At the HSE06+D3 level, rhombohedral Al₂(CN₂)₃ (space group R3̄c, rhombohedral) shows a volume of 10.4 Å^3/atom.
According to DFT (r2SCAN), MgAl2 (space group Fd-3m) has a volume of 18.4 Å^3/atom.
According to DFT (r2SCAN), MoGe2 (space group Pnma) has a volume of 15.7 Å^3/atom. Measurements on it find a volume of 15.65 Å³/atom (diffraction).
At the r2SCAN+rVV10 level, BaNiO3-type BaTiSe₃ shows a volume of 25.7 Å^3/atom.